{"compound": "MoMnP", "space_group": "P-62m", "system": "(11-21) surface", "method": "RPBE", "remark": "on the MoP side of (11−21), next to Mn, Mo and P", "DFT-RPBE energy of side-by-side N2 dissociation products [eV]": -0.78}
{"compound": "Ti2V3CrB2C4", "space_group": "Amm2", "method": "DFT-r2SCAN", "maximum local magnetic moment [Bohr magnetons]": 0.92, "magnetization [T]": 0.00, "magnitude of the spin polarization at the Fermi level [%]": 0.00, "energy gain of the FM state over the most stable alternative spin configuration [meV per magnetic atom]": -19}
{"compound": "Ag4CdAl3", "space_group": "P3m1", "method": "RPA on RPBE's orbitals, for r²SCAN's lowest face", "E_surf (RPA) [J m-2]": 0.80}
{"compound": "Hf3TaC4 (100) surface", "space_group": "Pm-3m", "method": "RPBE", "RPBE ΔE_ads(*N) [eV]": 0.32}
{"compound": "IrZn2Al4", "space_group": "Cmcm", "method": "DFT-r2SCAN", "density [g/cm³]": 6.71, "formation energy ΔE_cp relative to the most competing phases [meV/atom]": 18, "cohesive energy [eV per atom]": 3.90, "electronic density of states at the Fermi level N(E_F) [per eV per atom]": 0.16}
{"compound": "Nb3Ag", "space_group": "Pm-3n", "method": "DFT-r2SCAN", "density [g/cm³]": 9.00, "cohesive energy [eV per atom]": 5.35, "electronic density of states at the Fermi level N(E_F) [per eV per atom]": 1.202}
{"compound": "CePt3", "space_group": "Pm-3m", "method": "DFT-r2SCAN", "E_f [eV per atom]": -1.01}
{"compound": "MoO3", "space_group": "R3c", "system": "temperature: 300", "method": "PET-MAD, anharmonic (SCPH), on a structure that the potential relaxed and DFT didn't", "degree of anharmonicity σ at 300 K from SCPH with a machine-learning interatomic potential, neglecting zero-point vibrations": 0.20}
{"compound": "IrSb", "space_group": "P6_3/mmc", "method": "the RPA on the rivals' mixture (on r²SCAN's orbitals)", "energy above the mixture of competing phases (RPA) [meV/atom]": 103}
{"compound": "Ti5Si3", "space_group": "P6_3/mcm", "method": "DFT-PBEsol", "elastic shear modulus [GPa]": 100, "E [GPa]": 245, "measured": "shear modulus 96 GPa (single crystal, Hill average of elastic constants measured by resonance), Young's modulus 234 GPa (single crystal, Hill average of elastic constants measured by resonance)"}
{"compound": "Fe5NiAl4", "space_group": "R3m", "method": "DFT-r2SCAN", "mean atomic volume [Å³/atom]": 12.1}
{"compound": "ThSiS4 (100) surface", "space_group": "I4_1/amd", "method": "DFT-r2SCAN", "specific surface energy [J m-2]": 0.31}
{"compound": "Mn7O8", "space_group": "Fm-3m", "method": "DFT-HSE06", "E_f [eV per atom]": -1.88}
{"compound": "trigonal Mg3Sb2", "method": "DFT-r2SCAN", "mean atomic volume [Å³/atom]": 26.2, "measured": "volume 26.18 Å³/atom (diffraction)"}
{"compound": "LiB3N (110) surface", "space_group": "P2_1/c", "method": "DFT-r2SCAN", "remark": "perhaps lowered by a distortion", "specific surface energy [J m-2]": 1.45}
{"compound": "Cs2MgTe2", "space_group": "Ibam", "method": "DFT-r2SCAN", "magnetic moment [μB per atom]": 0.00}
{"compound": "LuTa3Re3Os", "space_group": "R-3m", "method": "DFT-r2SCAN", "bulk modulus [GPa]": 260}
{"compound": "scheelite LuVO4", "method": "DFT-HSE06", "calculated E_gap [eV]": 4.19, "measured": "LuVO4 (I41/amd): band gap 3.87 eV (luminescence excitation spectra)"}
{"compound": "CsBaHf4Sb4N2", "space_group": "P4/mmm", "method": "DFT-r2SCAN", "density [g/cm³]": 7.76, "formation energy ΔE_cp relative to the most competing phases [meV/atom]": 45, "cohesive energy [eV per atom]": 5.10, "electronic density of states at the Fermi level N(E_F) [per eV per atom]": 0.23}
{"compound": "Y2Cd2(OH)6Cl3F", "space_group": "P2_1/m", "method": "HSE06+D3", "calculated E_g (direct) [eV]": 4.19, "density [g/cm³]": 4.18}
{"compound": "Al35NbN36", "space_group": "P3m1", "method": "DFT-r2SCAN", "elastic shear modulus [GPa]": 126, "E [GPa]": 314}
{"compound": "In2HfBr6 (111) surface", "space_group": "Fm-3m", "method": "DFT-r2SCAN", "ionization energy [eV]": 6.82}
{"compound": "CeHf3O8", "space_group": "P1", "system": "neutral Ce vacancy, Ce-rich", "method": "DFT-r2SCAN", "E_f [eV]": 15.76}
{"compound": "LiCaMgSiN3", "space_group": "C2/m", "method": "PBEsol ΔSCF, scaled to measurement", "estimated position of the lowest-energy 4f–5d absorption of trivalent cerium [eV]": 2.40}